Calculated properties

Ca2O8Ti3 [C2/m] was studied in r²SCAN, where its electronic permittivity by r2SCAN equals 4.45.
Li2CdGeS4 [Pmn21] was studied in r²SCAN, where its electronic permittivity by r2SCAN equals 4.54.
Ag2ZnSiTe4 [I-4] was studied in r²SCAN, where its electronic permittivity by r2SCAN equals 9.22.
Within r²SCAN, monoclinic Cu2GeS3 [Cc] is found to have an electronic permittivity by r2SCAN of 11.52.
Within r²SCAN, BiScSe3 [Pnma] is found to have an electronic permittivity by r2SCAN of 9.82.
Ca2O8Zr3 [C2/m] was studied in r²SCAN, where its electronic permittivity by r2SCAN equals 3.73.
GaIn3O6 [R-3] was studied in r²SCAN, where its electronic permittivity by r2SCAN equals 4.21.
Pb4Zr3TiO12 [I4mm] was studied in r²SCAN, where its electronic permittivity by r2SCAN equals 5.67.
Within r²SCAN, rock-salt CaO [Fm-3m] is found to have an electronic permittivity by r2SCAN of 3.53. As measured, CaO (Fm-3m) has an electronic permittivity of 3.27.
β-InSe [P63/mmc] was studied in r²SCAN, where its electronic permittivity by r2SCAN equals 7.08. In experiments on it, the electronic permittivity is 6.7 (β, in the basal plane, 298 K, Lorentz oscillator reflectance fit).
H2HfTe [R-3m] was studied in r²SCAN, where its electronic permittivity by r2SCAN equals 15.47.
Within r²SCAN, Sc2Se3 [Pnma] is found to have an electronic permittivity by r2SCAN of 10.03.